- CuO<sub>2</sub>F (C222<sub>1</sub>), -3% biaxial strain in the (001) plane: HLE17 N(E) within ~0.2 eV of E<sub>F</sub> 0.202 states/eV per atom
- SnC (P63/mmc): r²SCAN+rVV10 V/N 20.6 Å^3/atom
- Sr<sub>2</sub>Pt<sub>3</sub>CdSb<sub>4</sub> (P-4m2): PBEsol V/N 23.8 Å^3/atom
- AlTe (aluminum monotelluride) (Fm-3m): PBEsol N(E) within ~0.2 eV of E<sub>F</sub> 0.436 states/eV per atom, mean magnitude of the group velocity on the Fermi surface 10.03 10⁵ m/s
- L10 CoPt (P4/mmm): rSCAN V/N 13.4 Å^3/atom; vs lab value: volume 13.34 Å³/atom (diffraction)
- ZrWO4 (I41/amd): PBEsol V/N 10.3 Å^3/atom
- Y<sub>3</sub>Ir<sub>2</sub>AgIn<sub>3</sub> (P-62m), at 4 GPa: revTPSS calculated bandgap energy 0.00 eV
- Mo<sub>7</sub>Rh<sub>6</sub> (R-3m): r2SCAN N(E) within ~0.4 eV of E<sub>F</sub> 0.859 states/eV per atom